DFT results

- In2Sb4O8BrCl [I4/mmm]: revTPSS mean atomic volume 15 Å^3/atom
- wolframite-type GaTaO4 [P2/c]: MACE-MPA-0 (machine-learned potential) mean atomic volume 11 Å^3/atom
- Sr8SiGe3O16 [P1, triclinic]: r²SCAN mean atomic volume 15 Å^3/atom
- HfNiGe2 [Pmn21]: r²SCAN mean atomic volume 16 Å^3/atom
- Li2TiTeO6 [R3, rhombohedral]: r²SCAN mean atomic volume 11 Å^3/atom
- PtPd3Ge2Si2 [P4mm, tetragonal]: r²SCAN mean atomic volume 15 Å^3/atom
- lanthanum(III) iodide [Cmcm, orthorhombic]: r²SCAN+D4 mean atomic volume 40 Å^3/atom
- CuAu-I-type NiMn: LDA mean atomic volume 11 Å^3/atom [lab value: volume = 11.89 Å³/atom (diffraction)]
- Co4CuAl5 [C2/m, monoclinic]: GGA-PBEsol mean atomic volume 12 Å^3/atom
- TiTa6Nb2 [P-3m1]: r²SCAN mean atomic volume 18 Å^3/atom
- Hf2TiRu4Al [Pmmm]: r²SCAN+SOC mean atomic volume 15 Å^3/atom
- TiFe2Al [Fm-3m, cubic]: MACE-MPA-0 (machine-learned potential) mean atomic volume 12 Å^3/atom